{"formula": "sodium trititanate", "sg": "P21/m", "case": "compare: mixture", "xc": "BEEF-vdW", "energy of formation ΔEf at the BEEF-vdW level [eV/atom]": -2.791, "Bayesian error estimate for the energy of formation (BEEF-vdW) [eV/atom]": 0.256, "uncertainty in the energy above the competing-phase mixture [meV per atom]": 15, "proportion of ensemble members predicting it to be more stable than the competing-phase mixture [%]": 66, "experimental value": "formation enthalpy = -3482 kJ/mol (298 K, Kubaschewski's thermochemical tables)"}
{"formula": "Sb1 Te3 Y4", "sg": "I4/mmm", "case": "compare: mixture", "xc": "BEEF-vdW", "energy of formation ΔEf at the BEEF-vdW level [eV/atom]": -1.267, "Bayesian error estimate for the energy of formation (BEEF-vdW) [eV/atom]": 0.202, "uncertainty in the energy above the competing-phase mixture [meV per atom]": 5, "proportion of ensemble members predicting it to be more stable than the competing-phase mixture [%]": 1}
{"formula": "Al1 C1 N1 Si1", "sg": "P3m1", "case": "compare: mixture", "xc": "BEEF-vdW", "energy of formation ΔEf at the BEEF-vdW level [eV/atom]": -0.758, "Bayesian error estimate for the energy of formation (BEEF-vdW) [eV/atom]": 0.190, "uncertainty in the energy above the competing-phase mixture [meV per atom]": 6, "proportion of ensemble members predicting it to be more stable than the competing-phase mixture [%]": 0.00}